Formula	Symmetry	System	Method	Remark	Result	measured
tetragonal O5 Ta2	I4/mmm	-	LDA	-	calculated smallest direct gap 1.522 eV	O5 Ta2 (Amm2): band gap 4.0 eV (powder, diffuse reflectance)
VN	Fm-3m	-	PBEsol	-	electronic DOS in a window of about ±0.2 eV centered on the Fermi energy 0.819 states/eV per atom; average electron speed at the Fermi level 4.534 10⁵ m/s; G_VRH 174.8 GPa; Hill-averaged Young's modulus 448.6 GPa; elastic constant C12 169.5 GPa; elastic constant C44 131.7 GPa	shear modulus 159 GPa (isotropic average), Young's modulus 380 GPa (cubic, 298 K); VN (Fm-3m): C44 133 GPa (film, line-focus acoustic microscopy); VN (cubic, Fm-3m): C12 121 GPa (epitaxial single-crystal film on MgO(001), 1.2 um thick, SAW velocity directional variation)
H4CoO2Cl2	Immm	-	r2SCAN	doubtful: the cell's symmetry or starting geometry may have kept it from a lower structure	cell volume per atom 13 Å3/atom	H4CoO2Cl2 (C2/m): volume 12.24 Å³/atom (298 K, diffraction)
monoclinic Al1 Ga1 O3	Cm	uniaxial strain ∥ [010]: +2%, transverse dimensions constant	PBE	-	CBM effective mass 0.30 m₀	-